r2SCAN run on NiPdGe [P3m1, #156] finished: D(E) averaged from about 0.2 eV below to about 0.2 eV above EF = 0.493 states/eV per atom
LDA run on Fe2BaP2I2 [Immm, #71], spins ferromagnetic finished: calculated bandgap = 0.00 eV
vdW-DF-cx run on Cr3Ti3S [Cm, #8], +2.4% biaxial strain in the (010) plane finished: D(E) averaged from about 0.2 eV below to about 0.2 eV above EF = 0.741 states/eV per atom
PBEsol run on Ba2F3Cl [R3m, #160] finished: Hill-averaged shear modulus GH = 13.60 GPa, Young's modulus (Voigt–Reuss–Hill average) = 36.38 GPa, elastic modulus C11 = 69.12 GPa, elastic modulus C12 = 29.49 GPa, elastic modulus C13 = 22.19 GPa
r2SCAN run on Al2Cu3Ag3 [R-3m, #166] finished: D(E) averaged from about 0.2 eV below to about 0.2 eV above EF = 0.261 states/eV per atom
optB88-vdW run on Au [Fm-3m, #225] finished: D(E) averaged from about 0.2 eV below to about 0.2 eV above EF = 0.293 states/eV per atom, average Fermi velocity = 13.23 10⁵ m/s, Hill-averaged shear modulus GH = 18.47 GPa, Young's modulus (Voigt–Reuss–Hill average) = 53.17 GPa, elastic modulus C11 = 160.1 GPa, elastic modulus C12 = 139.6 GPa; vs expt.: shear modulus = 28 GPa (fcc, polycrystal), Young's modulus = 74.5 GPa (electrodeposit), C11 = 186 GPa (fcc, single crystal, 298 K), C12 = 157 GPa (fcc)
PBE run on Pb2Ag5O6 [P-31m, #162], -1.2% uniaxial strain along [0001] finished: V/N = 15.8 Å³ per atom; vs expt.: unstrained Pb2Ag5O6 (P-31m): volume = 15.13 Å³/atom (diffraction)
PBE run on ZnSiN2 [P3m1], at 1.5 GPa (remark: without LO-TO splitting) finished: ω_max(Γ) = 994 1/cm
PBEsol run on SnZrMg4O8 [P2/m, #10], +3% biaxial strain in the (001) plane finished: electron effective mass m* = 0.38 m_e
PBE run on ordered Hf0.25Zr0.75S2 [P-42m, #111], at 1.5 GPa finished: relative volume change = -1.468 %
PET-OMat-S (machine-learned potential) run on ScAsSe2Te, 2D sheet, on the lattice of ScSbSe2Te (remark: without LO-TO splitting) finished: ω_max(Γ) = 251 1/cm
PBE run on high-temperature Ir2LaSi2, +1% uniaxial strain along [001] finished: V/N = 17.9 Å³ per atom; vs expt.: unstrained Ir2LaSi2 (I4/mmm): volume = 17.18 Å³/atom (diffraction)
PET-OMat-S (machine-learned potential) run on PbSi5Ge4C2 [Cm, #8] finished: V/N = 19.1 Å³ per atom
r2SCAN+D3(BJ) run on PtAs2 [P-3m1] finished: ΔHf = -0.22 eV per atom; vs expt.: PtAs2 (Pa-3): formation enthalpy = -0.6071 eV/atom (powder, 298 K, torsion effusion decomposition pressures)
PBEsol run on CdBeNCl [P3m1, #156], at 20 GPa finished: V/N = 13.6 Å³ per atom
PBEsol run on ordered K0.5Li0.5S [P3m1, #156] finished: V/N = 23.5 Å³ per atom
PBE run on AlNiTi [Amm2, #38] (remark: doubtful: it includes the strain energy of another functional's geometry) finished: ΔHf = -0.47 eV per atom
HSE03 run on ordered In0.5Ga0.5S, 2D sheet, on the lattice of InGaSe2 (remark: doubtful) finished: electron affinity = 4.47 eV
PBEsol run on Ta2O5 [Pmmn, #59], +1.5% biaxial strain in the (001) plane (remark: without LO-TO splitting) finished: ω_max(Γ) = 932 1/cm
PBEsol run on Rb3Sb2Cl9 [P321, #150], on the lattice of Cs3Sb2Cl9 (remark: without LO-TO splitting) finished: ω_max(Γ) = 297 1/cm
PBE run on CrWTaC [P-6m2, #187] (remark: doubtful: it includes the strain energy of another functional's geometry) finished: ΔHf = 0.08 eV per atom
PBE run on HfPtS4 [P-4m2] (remark: doubtful: it includes the strain energy of another functional's geometry) finished: ΔHf = -0.47 eV per atom
HSE06@PBE run on Ge2SSe, sheet, +1% biaxial strain in its plane finished: calculated Eg (direct) = 2.209 eV
PBE run on In4Al2N3As3 [Cm] finished: D(E) averaged from about 0.4 eV below to about 0.4 eV above EF = 0.195 states/eV per atom
r2SCAN run on CdGeO3 ilmenite [R-3, #148] finished: V/N = 11.4 Å³ per atom; vs expt.: CdGeO3 (C2/c): volume = 13.41 Å³/atom (diffraction)
r2SCAN run on BaAg2SnS4 [I222], -0.5% biaxial strain in the (001) plane finished: V/N = 25.2 Å³ per atom; vs expt.: unstrained BaAg2SnS4 (I222): volume = 24.78 Å³/atom (diffraction)
r2SCAN run on CdAg3 [Pnnm, #58] finished: D(E) averaged from about 0.2 eV below to about 0.2 eV above EF = 0.259 states/eV per atom
LDA (VWN) run on ordered EuCd0.5Zn0.5 [P4/mmm, #123], at 1 GPa (remark: doubtful) finished: D(E) averaged from about 0.2 eV below to about 0.2 eV above EF = 1.274 states/eV per atom, average Fermi velocity = 2.314 10⁵ m/s, spin polarization near the Fermi level = 61.77 %
PET-OMAD-S (machine-learned potential) run on B2NP [R3m, #160], -2.4% biaxial strain in the (0001) plane, other dimensions held (remark: without LO-TO splitting) finished: ω_max(Γ) = 1025 1/cm
HSE06@PBE run on InSe, 2D sheet finished: calculated bandgap = 2.04 eV
PBE run on NaHZnP2O7 [P-1, #2], +1.5% uniaxial strain along [100] finished: longest Na–neighbour distance in the first coordination sphere = 2.825 Å, mean transverse strain ε_trans = -0.518 %
PET-MAD-S 1.6+D3(BJ) (machine-learned potential) run on ordered InSe0.75S0.25 [Cm, #8], -3% biaxial strain in the (100) plane finished: V/N = 27.3 Å³ per atom